| crystal | space group | system | theory | remark | result | experiment |
|---|---|---|---|---|---|---|
| trigonal Ag2AuI3 | P-3m1 | - | DFT (PBEsol) | - | V/N 26 Å³ per atom | - |
| trigonal MoSSe | P3m1 | - | rev-vdW-DF2 | - | elastic constant C44 12.86 GPa; Hill-averaged Poisson ratio 0.234 | - |
| hexagonal AlN (aluminum nitride) | P-6m2 | - | r2SCAN meta-GGA | - | conduction-band effective mass 0.21 m_0 | - |
| tetragonal LuNbO4 (lutetium niobate) | P-4m2 | under an applied pressure of 12 GPa | HSE06@PBE | - | theoretical minimum direct band gap 4.506 eV | - |
| monoclinic Li2ScBiS4 | C2/m | - | MS2 | - | orientationally averaged effective hole mass (harmonic average) 0.677 m_0 | - |
| Pb2ZrSnO6 | P4/mmm | - | SevenNet-0 (machine-learned potential) | without LO-TO splitting | highest optical phonon frequency at Γ 717 cm⁻¹ | - |
| monoclinic Hf4AuAgAl6 | C2/m | -2% (001) biaxial strain | DFT (PBEsol) | - | V/N 17 Å³ per atom | - |
| tetragonal ordered W0.5Mo0.5Si2 | P4/mmm | - | DFT (PBEsol) | - | V/N 13 Å³ per atom | - |
| orthorhombic ordered Mg0.5Zn0.5O | Pmn21 | - | WC | without LO-TO splitting | highest optical phonon frequency at Γ 561 cm⁻¹ | - |
| tetragonal CoCuAl2 | P4/mmm | under uniaxial strain of -0.75% in the [100] direction | DFT (PBE) | - | density of states within about 0.2 eV of the Fermi energy 0.366 states/eV per atom; mean carrier speed at the Fermi energy 5.885 10⁵ m/s; spin polarisation of the electronic states near the Fermi level 2.78 %; maximum spin magnetic moment on a single atom 0.518 Bohr magnetons; E(ε) − E(0) 0.350 meV per atom; σ_uniaxial (tensile > 0) -0.968 GPa | - |
| hexagonal AcBr3 (actinium bromide) | P63/m | - | r2SCAN+D4 | - | conduction-band effective mass 0.75 m_0 | - |
| cubic Mo2Ni | Fm-3m | under an applied pressure of 3 GPa | DFT (PBEsol) | - | density of states within about 0.2 eV of the Fermi energy 1.233 states/eV per atom; mean carrier speed at the Fermi energy 3.654 10⁵ m/s | - |
| orthorhombic TiPtSi | Pnma | -0.8% (001) biaxial strain | r2SCAN meta-GGA | - | E(ε) − E(0) 2.009 meV per atom; mean biaxial stress (tension positive) -2.825 GPa | - |
| SiC | Pmma | - | PBE+D3 | - | ΔH_f 0.5 eV/atom | SiC (cubic, beta, F-43m): formation enthalpy -65.3 kJ/mol (298.15 K) |
| smithsonite (zinc carbonate) | - | in the NiCO3 lattice | DFT (PBEsol) | - | theoretical energy band gap 3.7 eV | - |
| trigonal Au2GaAlO4 | P-3m1 | in the In2GaAlO4 lattice | DFT (PBE) | - | average nearest-neighbor distance 2.071 Å; mean bond length between the Au site and its 2 nearest neighbours 2.261 Å | - |
| trigonal SnSSe | P-3m1 | - | PBE+D3(BJ) | - | orientationally averaged effective hole mass (harmonic average) 0.742 m_0 | - |
| rhombohedral Fe3Co4 | R-3m | under uniaxial strain of +0.8% in the [11-20] direction | DFT-LDA | - | cell parameter along the c axis 40.89 Å; mass per unit volume 9.938 g/cm³; average nearest-neighbor distance 2.372 Å; smallest first-neighbour distance of iron 2.364 Å; longest Fe bond length in the first coordination shell 2.402 Å; average transverse strain -0.180 % | - |
| In6NP5 | C222 | - | SevenNet-0 (machine-learned potential) | without LO-TO splitting | highest optical phonon frequency at Γ 374 cm⁻¹ | - |
| monoclinic Cs3Bi2 | C2/c | - | SevenNet-0 (machine-learned potential) | - | V/N 54 Å³ per atom | volume 50.91 Å³/atom (293 K, diffraction) |
| LuCoMnO4 | R3m | - | AM05 | - | maximum spin magnetic moment on a single atom 3.134 Bohr magnetons | - |
| Li3CuB4C4 | P2/m | +3% uniaxial strain along [001] | DFT (PBEsol) | doubtful: the k-points may have missed a band edge, or a crossing of bands | theoretical minimum direct band gap 0.498 eV | - |
| ZrTiSe2Te2 | P2/m | -1.6% biaxial strain in the (001) plane | PBE+D3(BJ) | - | longest Se bond length in the first coordination shell 2.657 Å; strain perpendicular to the (001) plane 0.754 % | - |
| cubic TiWCu4 | F-43m | - | PET-OMat-S (machine-learned potential) | - | bulk modulus 161 GPa | - |